Computed values

We ran DFT-HSE06 on ordered K0.5Na0.5TlO [No. 8] and found that its atomic volume is 22.5 Å^3/atom. We ran DFT-PBEsol on Fe11Si [No. 65] and found that its atomic volume is 10.8 Å^3/atom. When AgAu3Sb4Te4 [No. 8] is calculated with DFT-HSE06 (remark: doubtful: it relaxed to a cell whose proportions differ from the given one's by over 8%), the atomic volume is 28.6 Å^3/atom. We ran DFT-r2SCAN on Y2Ni6B [Fm-3m] and found that its atomic volume is 13.0 Å^3/atom. When LaCu2P2 [No. 129] is calculated with DFT-r2SCAN, the atomic volume is 16.8 Å^3/atom. We ran DFT-r2SCAN on InGa2Bi3 [No. 10] and found that its atomic volume is 27.4 Å^3/atom. When TlIO4 [No. 88] is calculated with PET-MAD-S 1.6 (machine-learned potential), the atomic volume is 18.4 Å^3/atom. When Cs3K3Te2SSe3 [No. 146] is calculated with DFT-r2SCAN, the atomic volume is 42.8 Å^3/atom. We ran DFT-PBEsol on BiSbO4 [No. 88] and found that its atomic volume is 13.5 Å^3/atom. In the lab, BiSbO4 (C2/c) shows a volume of 12.86 Å³/atom (293 K, diffraction). When ordered ScP0.5Sb0.5 [No. 123] is calculated with DFT-PBEsol, the atomic volume is 21.4 Å^3/atom. When Mg3Y3ZnSi2 [No. 189] is calculated with DFT-PBEsol, the atomic volume is 21.0 Å^3/atom. When LaHfNbN3 [No. 11] is calculated with DFT-r2SCAN, the atomic volume is 13.3 Å^3/atom. We ran DFT-PBEsol on ordered Zn0.4Hg0.6S0.4Te0.6 [No. 8] and found that its atomic volume is 28.1 Å^3/atom. When Pb2HfRuO6 [I4/m] is calculated with DFT-r2SCAN, the atomic volume is 13.1 Å^3/atom. We ran r2SCAN+SOC on Ti2NbCN2 [No. 107] and found that its atomic volume is 10.2 Å^3/atom. We ran DFT-r2SCAN on Ti12Al6CN5 [No. 162] and found that its atomic volume is 13.2 Å^3/atom. We ran MACE-MPA-0 (machine-learned potential) on PtGeS [No. 29] and found that its atomic volume is 17.5 Å^3/atom. We ran PET-MAD-S 1.6 (machine-learned potential) on Ba2SrCu3As3 [R32] and found that its atomic volume is 24.4 Å^3/atom. We ran DFT-PBEsol on FePt6 [Immm] and found that its atomic volume is 14.6 Å^3/atom. When BaCaLaNbO6 [No. 8] is calculated with DFT-HSE06, the atomic volume is 15.1 Å^3/atom. When Ca4MgS5 [No. 71] is calculated with SevenNet-0 (machine-learned potential), the atomic volume is 22.3 Å^3/atom. When ordered Zn0.5Hg0.5As2 [No. 22] is calculated with DFT-r2SCAN, the atomic volume is 23.7 Å^3/atom. When Sn4Se3S2 [No. 8] is calculated with MACE-MPA-0 (machine-learned potential), the atomic volume is 26.8 Å^3/atom. We ran MACE-MPA-0 (machine-learned potential) on corundum-type V2O3 [R-3c] and found that its atomic volume is 10.7 Å^3/atom. When V2O3 (R-3c) is measured, the volume is 9.86 Å³/atom (diffraction). When SrCaAl2O5 [Cm] is calculated with rigid-ion Morse (force field), the atomic volume is 11.9 Å^3/atom. We ran DFT-PBEsol on ordered IrIn0.2Ga0.8 [No. 123] and found that its atomic volume is 14.3 Å^3/atom. We ran PET-MAD-S 1.6 (machine-learned potential) on Zr2MoRh [No. 225] and found that its atomic volume is 18.1 Å^3/atom. When MgAu8Ga2 [No. 12] is calculated with PET-OMat-S (machine-learned potential), the atomic volume is 17.7 Å^3/atom. When Rb2TiBr2Cl4 [No. 139] is calculated with PET-OMat-S+D3(BJ) (machine-learned potential), the atomic volume is 28.9 Å^3/atom. When NpNi2Ge2 [I4/mmm] is calculated with MACE-MPA-0 (machine-learned potential) (remark: not the ground state), the atomic volume is 16.2 Å^3/atom. When K3ScF6 [No. 12] is calculated with DFT-HSE06, the atomic volume is 17.8 Å^3/atom. When BaSrSnTe3 [No. 5] is calculated with DFT-r2SCAN, the atomic volume is 39.0 Å^3/atom.